Computed values

LDA predicts that Ni6Pd2Sn3Sb (Pmm2) (+1% uniaxial strain along [001], other dimensions held) has a mean density of states in a window of roughly ±0.4 eV centred on E<sub>F</sub> of 0.663 states/eV per atom. HSE06 predicts that Ruddlesden-Popper Ba<sub>2</sub>ZrO<sub>4</sub> (uniaxial strain ε = +3% along [001]) has a calculated direct gap E<sub>g</sub>,dir of 4.944 eV, a median optical excitation energy of 10.23 eV, a ΔE vs. the undeformed cell of 6.537 meV/atom and an applied uniaxial stress (σ > 0 for tension) of 4.177 GPa. rVV10 gives monoclinic C<sub>12</sub>H<sub>12</sub>S<sub>4</sub> (P2<sub>1</sub>/c, #14) (P = 1 GPa) (remark: doubtful: the cell isn't fully relaxed) a reciprocal of the direction-averaged inverse hole effective mass of 0.817 mₑ. HSE06 gives cubic Ca<sub>6</sub>Mg<sub>2</sub>N (calcium magnesium nitride) (Fm-3m, #225) a mean density of states in a window of roughly ±0.2 eV centred on E<sub>F</sub> of 0.670 states/eV per atom. HSE06 predicts that orthorhombic Mg<sub>3</sub>PbH<sub>2</sub> (magnesium lead hydride) (Cmcm, #63) has a V/N of 16.1 Å^3/atom. PET-OMat-S (machine-learned potential) gives orthorhombic Au<sub>6</sub>CdSb (gold cadmium antimonide) (Pmm2, #25) a shear modulus (VRH average) of 15.78 GPa, an aggregate Young's modulus Y (VRH) of 45.14 GPa, a VRH Poisson's ratio of 0.430, a speed of sound (longitudinal, polycrystalline) of 2.907 km/s, a shear sound speed (polycrystalline) of 1.016 km/s and a θ<sub>D</sub> from the mean sound velocity of 128.3 K. PBEsol gives orthorhombic HfZrCr<sub>6</sub>N<sub>8</sub> (hafnium zirconium chromium nitride) (Fmmm, #69) (remark: not the ground state) a V/N of 9.5 Å^3/atom. PET-OMat-S (machine-learned potential) predicts that orthorhombic BiNbO<sub>4</sub> (bismuth niobium oxide) (Cmc2<sub>1</sub>, #36) (uniaxial strain ε = +1% along [100]) has a ΔE vs. the undeformed cell of 1.025 meV/atom and an applied uniaxial stress (σ > 0 for tension) of 2.275 GPa. PET-OMAD-S (machine-learned potential) predicts that rhombohedral Ru-Cu-Al compound RuCu<sub>5</sub>Al (R3m, #160) has an elastic constant C<sub>44</sub> of 55.83 GPa, a VRH Poisson's ratio of 0.342, a speed of sound (longitudinal, polycrystalline) of 5.244 km/s, a shear sound speed (polycrystalline) of 2.567 km/s and a θ<sub>D</sub> from the mean sound velocity of 372.7 K. PBEsol predicts that trigonal Hf<sub>2</sub>Nb<sub>2</sub>CN (P3m1, #156) has a calculated electronic band gap of 0.00 eV. rev-vdW-DF2 gives rhombohedral P (uniaxial strain ε = -1% along [1-100]) a V/N of 16.1 Å^3/atom. Experimentally, unstrained P (Cmce) has a volume of 19.03 Å³/atom (293 K, diffraction). SCAN+rVV10 gives HfTiC (P4/nmm) a V/N of 12.7 Å^3/atom.